Ga1 In2 Sb3 [#9] by SevenNet-l3i5+D3(BJ) (machine-learned potential) → cell volume per atom 32.7 Å³ per atom
ordered Hg0.8Mg0.2Se0.2Te0.8 [#82] by DFT-PBE → cell volume per atom 35.0 Å³ per atom
As1 N1 Pb1 V1 [#156] by DFT (LDA) → cell volume per atom 17.7 Å³ per atom
B2 CoAl [#221] by CHGNet 0.3.0 (machine-learned potential) → cell volume per atom 11.6 Å³ per atom
As1 Ga3 In2 N4 [#1] by GFN1-xTB (tight binding) → cell volume per atom 15.8 Å³ per atom
As1 B3 Ga1 N3 [#25] by GFN1-xTB (tight binding) → cell volume per atom 11.9 Å³ per atom
Al1 As1 Ga2 N4 [#111] by DFT-PBEsol → cell volume per atom 12.1 Å³ per atom
Mo6 Nb1 W1 [#47], +3.6% uniaxial strain along [100] by DFT-PBE → cell volume per atom 16.4 Å³ per atom
ordered Ta0.75Nb0.25C [#65] by DFT-PBEsol → cell volume per atom 11.0 Å³ per atom
TaNb3S8 [C2/m], at 5 GPa by BLYP → cell volume per atom 19.7 Å³ per atom
In4P2AsSb [R3m] by DFT-PBE → cell volume per atom 29.6 Å³ per atom
Ni4GeSi3 [R3], -1.5% biaxial strain in the (11-20) plane by RPBE → cell volume per atom 12.1 Å³ per atom
MnNi [Amm2], +2% uniaxial strain along [010] by optB88-vdW → cell volume per atom 11.3 Å³ per atom; vs measured: unstrained MnNi (P4/mmm): volume 11.89 Å³/atom (diffraction)
Hf2 N4 Ti1 V1 [#99], at 2 GPa by CHGNet 0.3.0 (machine-learned potential) → cell volume per atom 10.5 Å³ per atom
cubic perovskite CsCdF3 [Pm-3m] by PET-MAD-S 1.6+D3(BJ) (machine-learned potential) → cell volume per atom 17.7 Å³ per atom
orthorhombic ZnGeN2 [Pna21], +1.2% biaxial strain in the (001) plane by CHGNet 0.3.0+D3(BJ) (machine-learned potential) → cell volume per atom 11.5 Å³ per atom; vs measured: unstrained ZnGeN2 (Pna21): volume 11.40 Å³/atom (diffraction)
Ca1 O1 by SevenNet-0 (machine-learned potential) → cell volume per atom 14.2 Å³ per atom; vs measured: volume 13.94 Å³/atom (298 K, diffraction)
cubic perovskite CsPbF3 by PBEsol+D3(BJ) → cell volume per atom 21.9 Å³ per atom; vs measured: volume 22.12 Å³/atom (diffraction)
As1 Ta1 [#109] by WC → cell volume per atom 17.3 Å³ per atom
Fe2 Ni5 [#12] by MEAM (force field) → cell volume per atom 11.3 Å³ per atom
Co1 Cu5 Sn2 [#25] by DFT (r2SCAN) → cell volume per atom 13.6 Å³ per atom
As1 In3 N1 P1 [#156] by DFT (r2SCAN) → cell volume per atom 22.9 Å³ per atom
F1 Na1 Nb4 O5 [#123], +1% biaxial strain in the (001) plane by optB88-vdW → cell volume per atom 13.3 Å³ per atom
Au3Ag3Sn2 [Pmm2] by MACE-MPA-0 (machine-learned potential) → cell volume per atom 19.6 Å³ per atom